Computed values

formula & space group & system & functional & result & experimental value \\
\hline
RbFeSe2O8 & No. 150 & - & PBE+U & unit cell dimension a 5.308 Å; c-axis lattice parameter 8.616 Å & - \\
Mn3Fe3Sn2 & P-6m2 & - & DFT-PBEsol & unit cell dimension a 5.393 Å; c-axis lattice parameter 4.187 Å; ρ 8.973 g/cc; mean distance to the closest neighbouring atom 2.494 Å & - \\
GaAlN2 & P3m1 & +1% biaxial strain in the (0001) plane & DFT-PBE & unit cell dimension a 3.205 Å; c-axis lattice parameter 5.122 Å; ρ 4.546 g/cc; mean distance to the closest neighbouring atom 1.930 Å; d_min(Ga–first shell) 1.964 Å; d_max from Ga to its first coordination shell 1.988 Å & - \\
GeSn3O4 & P4mm & - & r2SCAN+rVV10 & unit cell dimension a 3.736 Å; c-axis lattice parameter 9.330 Å; ρ 6.284 g/cc; mean distance to the closest neighbouring atom 2.163 Å & - \\
Nb5N6 & P63/mcm & +1.5% biaxial strain in the (11-20) plane & DFT (LDA) & unit cell dimension a 5.200 Å; c-axis lattice parameter 10.42 Å; ρ 7.565 g/cc; mean distance to the closest neighbouring atom 2.134 Å; d_min(Nb–first shell) 2.123 Å; d_max from Nb to its first coordination shell 2.180 Å & unstrained Nb5N6 (P63/mcm): a = 5.193, c = 10.38 Å (diffraction) \\
Fe5Co2In12 & P-1 & - & DFT-PBE & unit cell dimension a 5.542 Å; cell length b 6.670 Å; c-axis lattice parameter 9.918 Å & - \\
ScAlO3 (scandium aluminate) & No. 161 & - & DFT-PBEsol & unit cell dimension a 5.067 Å; c-axis lattice parameter 13.17 Å; ρ 4.081 g/cc; mean distance to the closest neighbouring atom 1.913 Å & ScAlO3 (perovskite, Pnma): density = 4.28 g/cm³ \\
ordered PdSe0.5Te0.5 & No. 187 & +1% (11-20) biaxial strain & DFT-PBE & unit cell dimension a 4.076 Å; c-axis lattice parameter 5.782 Å; ρ 8.479 g/cc; mean distance to the closest neighbouring atom 2.730 Å; d_min(Pd–first shell) 2.722 Å; d_max from Pd to its first coordination shell 2.939 Å & - \\
VSnSe4 & No. 164 & - & PBE+D3(BJ) & unit cell dimension a 3.648 Å; c-axis lattice parameter 11.65 Å; ρ 6.004 g/cc; mean distance to the closest neighbouring atom 2.612 Å; d_min(Sn–first shell) 2.681 Å; d_max from Sn to its first coordination shell 2.681 Å & - \\
TmFe2SiC & No. 63 & - & DFT-PBE & unit cell dimension a 3.700 Å; cell length b 10.39 Å; c-axis lattice parameter 6.687 Å & - \\
ordered In0.25Ga0.5Al0.25As & No. 160 & - & DFT-PBE & unit cell dimension a 4.141 Å; c-axis lattice parameter 40.66 Å; ρ 4.794 g/cc; mean distance to the closest neighbouring atom 2.507 Å & - \\
Cd2ZnTe3 & No. 44 & - & DFT-PBEsol & unit cell dimension a 4.476 Å; cell length b 13.46 Å; c-axis lattice parameter 6.364 Å; ρ 5.832 g/cc; mean distance to the closest neighbouring atom 2.690 Å; d_min(Zn–first shell) 2.627 Å & - \\